{"formula": "ordered Sn0.25Si0.25Ge0.5", "sg": "#156", "case": "+3% uniaxial strain along [11-20]", "xc": "WC", "theoretical band gap [eV]": 0.00}
{"formula": "CsAg3O2 (cesium silver oxide)", "sg": "#164", "case": "+0.8% biaxial strain in the (0001) plane", "xc": "DFT (PBE)", "lattice constant a [Å]": 5.847, "lattice constant c [Å]": 5.662, "density [g/cm³]": 4.838, "mean distance to the nearest neighbour [Å]": 2.363, "shortest distance from Cs to its first shell of neighbours [Å]": 3.737, "longest distance from Cs to its first shell of neighbours [Å]": 4.070}
{"formula": "Pt2SSe3", "sg": "P3m1", "xc": "PBE+D3(BJ)", "formation energy [eV per atom]": -0.39}
{"formula": "Pt8In2Sb (platinum indium antimonide)", "sg": "#123", "xc": "PET-OMAD-S (machine-learned potential)", "formation energy [eV per atom]": -0.34}
{"formula": "Rb2SrSnIBr5", "sg": "Pmmm", "xc": "DFT (PBE)", "volume [Å³ per atom]": 43.8}
{"formula": "high quartz (SiO2)", "experiment": "volume 13.23 Å³/atom (diffraction)", "xc": "DFT (PBEsol)", "volume [Å³ per atom]": 13.7}
{"formula": "BaAg2Se2 (barium silver selenide)", "sg": "#139", "xc": "WC", "formation energy [eV per atom]": -0.96}
{"formula": "WS2 (tungsten sulfide)", "sg": "#194", "xc": "DFT (LDA)", "lowest optical phonon at the zone centre (negative if imaginary) [cm⁻¹]": 28.52}
{"formula": "AgTlVO4 (silver thallium vanadium oxide)", "sg": "#62", "xc": "DFT (r2SCAN)", "largest spin moment on one atom [μB]": 0.000}
{"formula": "GaTe", "case": "sheet, +0.8% biaxial strain in its plane", "xc": "DFT (PBE)", "theoretical band gap [eV]": 1.39}
{"formula": "V3RuCo2Si3", "sg": "Imm2", "case": "+2.4% biaxial strain in the (001) plane", "xc": "CHGNet 0.3.0 (machine-learned potential)", "volume [Å³ per atom]": 15.0}
{"formula": "ordered Na0.5Li0.5Ta0.5Nb0.5Se3", "sg": "#146", "xc": "PBE0@PBE", "theoretical smallest direct gap [eV]": 1.969}
{"formula": "ZnSn2O3 (zinc tin oxide)", "case": "free-standing 2D crystal", "xc": "DFT (PBE)", "electron affinity [eV]": 2.89}
{"formula": "ordered Ge1.5Si1.5N4", "sg": "#6", "xc": "PBE+rVV10L", "theoretical smallest direct gap [eV]": 3.333}
{"formula": "ordered In0.25Ga0.25Sc0.5N", "sg": "#156", "case": "P3m1 order with 30% unlike pairs", "xc": "DFT (PBEsol)", "volume [Å³ per atom]": 13.7}
{"formula": "SnGe2Te3", "sg": "#164", "case": "-2% biaxial strain in the (0001) plane", "xc": "DFT (PBE)", "volume [Å³ per atom]": 28.4}
{"formula": "SnPb3Te4 (tin lead telluride)", "sg": "#160", "xc": "HSEsol", "theoretical smallest direct gap [eV]": 0.223}
{"formula": "fcc Pt", "case": "at 5 GPa", "experiment": "Pt (Fm-3m) at ambient pressure: volume 15.09 Å³/atom (diffraction)", "xc": "AM05", "volume [Å³ per atom]": 14.7}
{"formula": "InGaTe2", "case": "sheet", "xc": "DFT (r2SCAN)", "theoretical band gap [eV]": 1.75}
{"formula": "BiO2", "sg": "P42/mnm", "case": "started as rutile", "xc": "MACE-MPA-0 (machine-learned potential)", "formation energy [eV per atom]": -1.16}
{"formula": "TiSiO4", "sg": "#65", "case": "+1% biaxial strain in the (001) plane", "xc": "DFT (PBE)", "volume [Å³ per atom]": 9.5}
{"formula": "ordered Ge0.75Sn0.25", "sg": "#115", "xc": "GFN1-xTB (tight binding)", "volume [Å³ per atom]": 26.1}
{"formula": "NaLiSiH6", "sg": "F-43m", "case": "-0.5% uniaxial strain along [111]", "xc": "DFT (PBE)", "theoretical smallest direct gap [eV]": 1.919}
{"formula": "ScAlN2", "sg": "P3m1", "case": "on the lattice of GaAlN2", "xc": "DFT (PBE)", "lowest optical phonon at the zone centre (negative if imaginary) [cm⁻¹]": 179.1, "mean electronic relative permittivity": 5.825, "long-wavelength refractive index (mean over directions)": 2.413, "birefringence (extraordinary less ordinary index)": -0.035}